DFT results

Task: estimate the DFT (LDA) result for Sc4PSe3 (space group I4/mmm).
Answer: calculated electronic band gap 0.00 eV

Q: What does HSE06+D3(BJ) give for MoNbS4 (space group Pmmn)?
A: The calculated electronic band gap is 0.00 eV.

Q: What does evGW0@r2SCAN give for Sr<sub>2</sub>OTe (space group P4/nmm)?
A: The calculated electronic band gap is 3.49 eV.

Task: estimate the HSE06+D3(BJ) result for AuS (space group P2<sub>1</sub>/c).
Answer: calculated electronic band gap 0.84 eV

Q: What does hybrid DFT (HSE06) give for USrCa<sub>2</sub>O<sub>6</sub> (space group R-3)?
A: The calculated electronic band gap is 4.20 eV.

Q: What does rev-vdW-DF2 give for ordered W0.5Mo0.5AsBr (space group No. 156) (+1% biaxial strain in the (0001) plane)?
A: The calculated electronic band gap is 0.50 eV.

Task: estimate the AM05 result for In2Ni3As (space group R-3m) (on the lattice of Mg2Ni3As).
Answer: calculated electronic band gap 0.00 eV

Task: estimate the DFT (LDA) result for Sc<sub>3</sub>Mg<sub>5</sub> (space group Cmmm).
Answer: calculated electronic band gap 0.00 eV

Q: What does DFT (r2SCAN) give for Sn<sub>2</sub>Pb<sub>3</sub>Se<sub>2</sub>Te<sub>3</sub> (space group C2/m)?
A: The calculated electronic band gap is 0.32 eV.

Task: estimate the hybrid DFT (HSE06) result for Pd<sub>12</sub>Hf<sub>2</sub>TiSc (space group I4/mmm) (-1.5% uniaxial strain along [100]).
Answer: calculated electronic band gap 0.00 eV

Q: What does hybrid DFT (HSE06) give for gamma-MnS (space group P6<sub>3</sub>mc) (spins up-down-up-down)?
A: The calculated electronic band gap is 3.00 eV.

Task: estimate the DFT (r2SCAN) result for Cu<sub>2</sub>GeSeTe<sub>2</sub> (space group Cmc2<sub>1</sub>).
Answer: calculated electronic band gap 0.00 eV

Task: estimate the hybrid DFT (HSE06) result for PtBa<sub>4</sub>SeI<sub>2</sub> (space group P2/m) (on the lattice of Ba4PtSI2).
Answer: calculated electronic band gap 0.00 eV

Task: estimate the hybrid DFT (HSE06) result for Mn<sub>7</sub>Nb<sub>6</sub> (space group R-3m).
Answer: calculated electronic band gap 0.00 eV

Task: estimate the optB88-vdW result for B2 AlRu (space group Pm-3m).
Answer: calculated electronic band gap 0.00 eV
Experimentally, it has a band gap of 0 eV (metallic, no gap).

Task: estimate the HSE06+D3(BJ) result for C<sub>8</sub>H<sub>8</sub>BrNO<sub>2</sub> (space group P2<sub>1</sub>).
Answer: calculated electronic band gap 3.29 eV

Q: What does DFT-PBEsol give for FeLiNa<sub>2</sub>H<sub>6</sub> (space group P-3m1) (spins up-up-down)?
A: The calculated electronic band gap is 0.00 eV.

Task: estimate the vdW-DF2 result for Rh<sub>2</sub>Sr<sub>2</sub>GeSi (space group P4mm).
Answer: calculated electronic band gap 0.00 eV

Q: What does HSE03 give for Hg<sub>3</sub>SeTe<sub>2</sub> (space group Cc)?
A: The calculated electronic band gap is 0.00 eV.

Task: estimate the rev-vdW-DF2 result for SnS<sub>2</sub> (space group P2<sub>1</sub>/c).
Answer: calculated electronic band gap 1.42 eV
Experimentally, SnS2 (P-3m1) has a band gap of 2.1 eV (n-type).

Task: estimate the hybrid DFT (HSE06) result for MoV<sub>2</sub>O<sub>8</sub> (space group P1) (Cm order) (remark: doubtful: a label or description may not fit the structure that was computed).
Answer: calculated electronic band gap 1.57 eV

Q: What does HSE06+D3(BJ) give for 1T-VS<sub>2</sub> (space group P-3m1) (at 1.5 GPa)?
A: The calculated electronic band gap is 0.00 eV.

Task: estimate the DFT (LDA) result for CO<sub>2</sub> (space group P4<sub>2</sub>/mnm) (at 6 GPa).
Answer: calculated electronic band gap 5.80 eV

Q: What does HSE03 give for Co6HfZrTiSi6 (space group Fmm2)?
A: The calculated electronic band gap is 0.00 eV.

Q: What does DFT-PBEsol give for YbCsBr<sub>3</sub> (space group Pm-3m) (remark: doubtful: two programs disagree under PBEsol; 4f levels left out)?
A: The calculated electronic band gap is 4.39 eV.

Task: estimate the DFT (r2SCAN) result for GaPdNb<sub>6</sub> (space group Pm-3).
Answer: calculated electronic band gap 0.00 eV

Q: What does LDA (VWN) give for LaTiNi2Ge2 (space group P-3m1)?
A: The calculated electronic band gap is 0.00 eV.

Q: What does PBEsol+DMFT give for GaNiTi<sub>4</sub>N<sub>2</sub> (space group P-6m2)?
A: The calculated electronic band gap is 0.00 eV.

Task: estimate the rVV10 result for C<sub>3</sub>H<sub>6</sub>O (space group P2<sub>1</sub>/c) (at 1.5 GPa).
Answer: calculated electronic band gap 3.35 eV

Task: estimate the DFT (r2SCAN) result for CuBa<sub>2</sub>LiP<sub>2</sub> (space group P-6m2).
Answer: calculated electronic band gap 0.57 eV

Task: estimate the DFT (r2SCAN) result for V<sub>2</sub>HfBaO<sub>8</sub> (space group P-3m1).
Answer: calculated electronic band gap 3.48 eV

Q: What does DFT-PBEsol give for V3Se4 (space group P-1) (-1.5% uniaxial strain along [001])?
A: The calculated electronic band gap is 0.00 eV.